Calculated properties

Q: What does r2SCAN+rVV10 give for SnTe5 in #10?
A: The volume per atom is 32.2 A^3/atom.

Q: What does r²SCAN give for Sr3Au4Sn4 in #71?
A: The volume per atom is 26.8 A^3/atom.

Task: estimate the rev-vdW-DF2 result for Sc3Ti2N4 in P-3m1.
Answer: volume per atom 11.7 A^3/atom

Task: estimate the HSE06 result for Pb8U3Te5O32 in #2.
Answer: volume per atom 14.7 A^3/atom

Task: estimate the r²SCAN result for Sn3Te4 in #166.
Answer: volume per atom 32.9 A^3/atom

Q: What does r2SCAN+rVV10 give for Mg3Hg2Se5 in #119?
A: The volume per atom is 27.2 A^3/atom.

Q: What does r²SCAN give for LaYO2 in #166?
A: The volume per atom is 21.0 A^3/atom.

Task: estimate the r²SCAN result for RuCu2Ga7 in P4/mnc.
Answer: volume per atom 15.3 A^3/atom

Task: estimate the r²SCAN result for Tb2RhAl3 in #166.
Answer: volume per atom 19.1 A^3/atom

Task: estimate the r²SCAN result for Sc6Sb5Se in C2/m.
Answer: volume per atom 24.6 A^3/atom

When LaIr2 (Fd-3m) is measured, the volume is 18.92 Å³/atom (diffraction).
Q: What does r²SCAN give for C15 LaIr2?
A: The volume per atom is 19.0 A^3/atom.

Task: estimate the HSE06 result for WAs14O24 in P1.
Answer: volume per atom 19.4 A^3/atom

Task: estimate the r²SCAN result for Y6C3Te2 in #166.
Answer: volume per atom 22.8 A^3/atom

Measurements on HfCo (Pm-3m) find a volume of 15.84 Å³/atom (diffraction).
Task: estimate the r²SCAN result for B2 HfCo in Pm-3m.
Answer: volume per atom 15.9 A^3/atom

Task: estimate the r²SCAN result for ReAl2 in #70.
Answer: volume per atom 14.3 A^3/atom

Q: What does r²SCAN give for famatinite-type InGa3P4 in I-42m?
A: The volume per atom is 21.5 A^3/atom.